## WMo5C6 [Amm2]
PBE+SOC results
density of electronic states g(E) within roughly 0.4 eV on either side of the Fermi level: 0.217 states/eV per atom

## Pb3HfNb2O9 [Cmmm], on the lattice of Pb3HfTi2O9
DFT (LDA) results
density of electronic states g(E) within roughly 0.4 eV on either side of the Fermi level: 0.286 states/eV per atom

## PtSSe [P-3m1], P-3m1 order with 25% unlike pairs
PBE+D3(BJ) results
remark: doubtful
density of electronic states g(E) within roughly 0.4 eV on either side of the Fermi level: 0.196 states/eV per atom

## hexagonal cupric sulfide, +1.2% uniaxial strain along [0001]
r²SCAN+D3(BJ) results
density of electronic states g(E) within roughly 0.4 eV on either side of the Fermi level: 0.286 states/eV per atom
strain-induced change in total energy: 1.183 meV/atom
axial stress under uniaxial loading (tensile positive): 2.096 GPa

## HfZrMo4N6 [P3m1], +0.8% biaxial strain in the (0001) plane
DFT (PBE) results
density of electronic states g(E) within roughly 0.4 eV on either side of the Fermi level: 0.403 states/eV per atom
strain-induced change in total energy: 2.168 meV/atom
average in-plane normal stress (+ tensile, − compressive): 4.264 GPa

## Ge9Sn2Si [Cm], -0.75% uniaxial strain along [001]
DFT (LDA) results
density of electronic states g(E) within roughly 0.4 eV on either side of the Fermi level: 0.055 states/eV per atom
strain-induced change in total energy: 0.450 meV/atom
axial stress under uniaxial loading (tensile positive): -0.826 GPa

## Ni3Co2Si10 [I4/mmm], -0.75% biaxial strain in the (001) plane
DFT (PBEsol) results
density of electronic states g(E) within roughly 0.4 eV on either side of the Fermi level: 0.177 states/eV per atom
strain-induced change in total energy: 1.029 meV/atom
average in-plane normal stress (+ tensile, − compressive): -1.734 GPa

## NiCoSi4 [R-3m], +0.5% uniaxial strain along [1-100]
optB88-vdW results
density of electronic states g(E) within roughly 0.4 eV on either side of the Fermi level: 0.208 states/eV per atom

## InHgPt [R3m]
DFT (LDA) results
density of electronic states g(E) within roughly 0.4 eV on either side of the Fermi level: 0.412 states/eV per atom

## Pd2Te2SeS [P3m1], P3m1 order with 25% unlike pairs
PBE+D3(BJ) results
density of electronic states g(E) within roughly 0.4 eV on either side of the Fermi level: 0.467 states/eV per atom
relative energy vs. the P3m1 ordering with 50% heteroatomic pairs: 32.00 meV/atom

## Nb2CN [Fd-3m]
DFT (r2SCAN) results
density of electronic states g(E) within roughly 0.4 eV on either side of the Fermi level: 0.339 states/eV per atom

## TiCrCN [Cm], +3.6% uniaxial strain along [010]
LAK results
density of electronic states g(E) within roughly 0.4 eV on either side of the Fermi level: 0.096 states/eV per atom
maximum atom-resolved spin moment: 2.603 Bohr magnetons
strain-induced change in total energy: 18.18 meV/atom
axial stress under uniaxial loading (tensile positive): 16.18 GPa

## alpha-niobium subcarbide [Pnma], +1.6% uniaxial strain along [010], other dimensions held
WC results
density of electronic states g(E) within roughly 0.4 eV on either side of the Fermi level: 0.478 states/eV per atom

## InB5N3P3 [Amm2]
rVV10 results
density of electronic states g(E) within roughly 0.4 eV on either side of the Fermi level: 0.312 states/eV per atom

## MoTa5C3N3 [P3m1]
DFT (PBEsol) results
density of electronic states g(E) within roughly 0.4 eV on either side of the Fermi level: 0.345 states/eV per atom

## ordered Si0.25Ge1.75Mo [Pm], +1% biaxial strain in the (001) plane
rev-vdW-DF2 results
density of electronic states g(E) within roughly 0.4 eV on either side of the Fermi level: 0.153 states/eV per atom
strain-induced change in total energy: 3.134 meV/atom
average in-plane normal stress (+ tensile, − compressive): 3.059 GPa

## Co7Hf4Ge6 [Im-3m], +4.5% shear strain between [110] and [001]
DFT (PBE) results
density of electronic states g(E) within roughly 0.4 eV on either side of the Fermi level: 0.452 states/eV per atom

## Al8Cu3Ni2Co3 [Pmm2], at 5 GPa
DFT (PBEsol) results
density of electronic states g(E) within roughly 0.4 eV on either side of the Fermi level: 0.379 states/eV per atom
spin polarisation of the electronic states near the Fermi level: 4.39 %
maximum atom-resolved spin moment: 0.374 Bohr magnetons

## GaIn4CuS8 [F-43m], -1% biaxial strain in the (111) plane
DFT (PBE) results
density of electronic states g(E) within roughly 0.4 eV on either side of the Fermi level: 0.078 states/eV per atom
strain-induced change in total energy: 2.124 meV/atom
average in-plane normal stress (+ tensile, − compressive): -1.389 GPa

## Ti6HfN7 [C2/m], -2.4% uniaxial strain along [001], other dimensions held
DFT (PBE) results
density of electronic states g(E) within roughly 0.4 eV on either side of the Fermi level: 0.400 states/eV per atom
strain-induced change in total energy: 9.041 meV/atom
axial stress under uniaxial loading (tensile positive): -11.95 GPa

## ordered W0.5Mo0.5Zn6 [R-3m], -4.5% biaxial strain in the (0001) plane
DFT (PBE) results
remark: doubtful
density of electronic states g(E) within roughly 0.4 eV on either side of the Fermi level: 0.363 states/eV per atom

## MnNiSb [I-4m2], on the lattice of AuMnSb
WC results
density of electronic states g(E) within roughly 0.4 eV on either side of the Fermi level: 0.636 states/eV per atom
maximum atom-resolved spin moment: 4.162 Bohr magnetons
experiment: unstrained MnNiSb (F-43m): ordered moment 3.79 μB (for Mn, 15 K, polarized neutron scattering)

## Ge6Si5C [P3m1], at 20 GPa
GFN1-xTB (tight binding) results
density of electronic states g(E) within roughly 0.4 eV on either side of the Fermi level: 0.115 states/eV per atom

## Ga2Fe9Ge [I4/mmm]
vdW-DF-cx results
density of electronic states g(E) within roughly 0.4 eV on either side of the Fermi level: 0.950 states/eV per atom
spin polarisation of the electronic states near the Fermi level: -32.36 %
maximum atom-resolved spin moment: 2.446 Bohr magnetons

## AlGaNi8Y2 [Cmmm]
DFT (LDA) results
density of electronic states g(E) within roughly 0.4 eV on either side of the Fermi level: 0.654 states/eV per atom

## Ni3CoSi8 [C2/m], +1.2% shear strain between [010] and [100]
DFT (LDA) results
density of electronic states g(E) within roughly 0.4 eV on either side of the Fermi level: 0.188 states/eV per atom
strain-induced change in total energy: 0.382 meV/atom
shear stress τ: 0.787 GPa

## iron carbide [Pnma], +1.5% biaxial strain in the (100) plane, other dimensions held
DFT (LDA) results
density of electronic states g(E) within roughly 0.4 eV on either side of the Fermi level: 0.812 states/eV per atom
spin polarisation of the electronic states near the Fermi level: -19.78 %
maximum atom-resolved spin moment: 1.995 Bohr magnetons

## Ni8PtFe2Mn [P4mm]
DFT (r2SCAN) results
density of electronic states g(E) within roughly 0.4 eV on either side of the Fermi level: 0.560 states/eV per atom
spin polarisation of the electronic states near the Fermi level: -46.60 %
maximum atom-resolved spin moment: 3.712 Bohr magnetons

## C9Si7 [Pm]
DFT (PBEsol) results
density of electronic states g(E) within roughly 0.4 eV on either side of the Fermi level: 0.124 states/eV per atom

## Ga5In5NiLa2 [I-4m2]
DFT (PBE) results
density of electronic states g(E) within roughly 0.4 eV on either side of the Fermi level: 0.388 states/eV per atom

## CoVSi [Pnma], +1.5% biaxial strain in the (001) plane
DFT (PBEsol) results
remark: doubtful: the average over energy may be far from the value at the Fermi level itself, and can even change the other way
density of electronic states g(E) within roughly 0.4 eV on either side of the Fermi level: 0.766 states/eV per atom

## Zr5HfN6 [C2/m]
DFT (LDA) results
density of electronic states g(E) within roughly 0.4 eV on either side of the Fermi level: 0.330 states/eV per atom